r²SCAN+rVV10 predicts that CuS (R-3m) has a mean atomic volume of 17 Å3/atom. As measured, CuS (P63/mmc) has a volume of 16.97 Å³/atom (diffraction).

r²SCAN+rVV10 gives Si2(CN2)N2 (Aea2) a magnetic moment of 0.0 Bohr magnetons per atom.

r2SCAN gives HgGaF4 (P2_1/c) a crystal density of 6.24 g/cm^3, an energy above the lowest-energy combination of other phases of 18 meV atom⁻¹ and a cohesive energy per atom of 3.51 eV/atom.

r2SCAN predicts that BaZn2Ge2 (I4/mmm) has a crystal density of 6.35 g/cm^3, an energy above the lowest-energy combination of other phases of -32 meV atom⁻¹, a cohesive energy per atom of 2.99 eV/atom and a N(EF) of 0.16 per eV per atom.

an independent-particle absorption spectrum (r²SCAN, shifted to HSE06's gap) predicts that NbSbO4 (Cc) (remark: by direct transitions alone, 0.22 eV above the indirect gap) has a photon energy at which the absorption coefficient reaches 1 μm⁻¹ of 3.88 eV.

r2SCAN gives Rb2NbOCl5 (I4mm) a crystal density of 3.03 g/cm^3, an energy above the lowest-energy combination of other phases of -1 meV atom⁻¹ and a cohesive energy per atom of 4.02 eV/atom.

r2SCAN gives SrMg7P (I4mm) a mean atomic volume of 24 Å3/atom.

r²SCAN+rVV10 gives ScIrGe (P-62m) a mean atomic volume of 16 Å3/atom.

r2SCAN gives Cs2PdH4 (I4/mmm) a highest zone-centre vibrational wavenumber excluding the longitudinal-optical (LO) shift of 1862 cm^-1, a frequency ω of the phonon with the highest Raman intensity of 788 cm^-1, a dS/dΩ of the strongest Raman line with ω > 50 cm⁻¹ of 243.6 10⁻⁹ per cm and steradian, a total Raman efficiency S_tot for shifts above 50 cm⁻¹ without LO lines of 588.2 10⁻⁹ per cm and steradian and a Raman peak area ratio A_strongest/A_total for non-LO modes above 50 cm⁻¹ of 41 %.

r²SCAN+rVV10 predicts that SrZn2Ge2 (I4/mmm) has a mean atomic volume of 20 Å3/atom.

r²SCAN+rVV10, averaged at 300 K predicts that rock-salt AgBr (Fm-3m) has an avg. mh* of 0.66 m0. When it is measured, the hole mass is 1.71 m_e (single crystal, polaron mass; one of two values from band anisotropy, cyclotron resonance).

r2SCAN predicts that Nb2MoGe (Ama2) has a ΔEf of -0.3 eV/atom.

r²SCAN+D4 predicts that Pt3P2S8 (P-3m1) has a crystal density of 4.81 g/cm^3 and an energy above the lowest-energy combination of other phases of 45 meV atom⁻¹.

r²SCAN+rVV10 gives KWO2N (Pmc21) a mean atomic volume of 13 Å3/atom.

PBEsol, quasi-harmonic to first order gives Na2Mo3As3 (P-6m2) a direction-averaged linear CTE at 300 K from PBEsol of 21.9 10⁻⁶/K, a Grüneisen γ (PBEsol, 300 K) of 1.19 and a PBEsol temperature derivative of pressure at constant volume at 300 K of 2.26 MPa/K.

r2SCAN gives LuCuSn (F-43m) an energy above the lowest-energy combination of other phases of -113 meV atom⁻¹ and a N(EF) of 0.14 per eV per atom.

r2SCAN predicts that NaPd3N (Pm-3m) has a calculated bandgap of 0.0 eV.

PBEsol gives Fe2P-type Pt2Ge (P-62m) (compare: structure) a GGA-PBEsol atomic volume of 15.21 Å3/atom and a formation energy calculated with the PBEsol functional of -0.377 eV/atom.

DD-r²SCANH with spin-orbit coupling gives chalcopyrite AgAlSe2 (I-42d) a calculated bandgap of 2.8 eV. Experiment gives it a band gap of 2.55 eV.

r2SCAN gives RbGaO2 (I-42d) a crystal density of 4.79 g/cm^3, an energy above the lowest-energy combination of other phases of -82 meV atom⁻¹ and a cohesive energy per atom of 4.33 eV/atom.

PBEsol gives YBe2B2C (I4/mmm) a ΔEf of -0.3 eV/atom.

r²SCAN+rVV10 gives TlSnCl3 (Cc) a crystal density of 4.80 g/cm^3, an energy above the lowest-energy combination of other phases of 28 meV atom⁻¹ and a cohesive energy per atom of 3.16 eV/atom.

r2SCAN gives MoN2H (P3m1) a mean atomic volume of 10 Å3/atom.

r²SCAN+rVV10 with independent particles and r²SCAN+rVV10's gap predicts that CsLuInAsTe2 (Cmcm) has a high-frequency dielectric constant ε∞ in the independent-particle approximation of 7.89 and a polarization anisotropy of the absorption onset of 0.62 eV.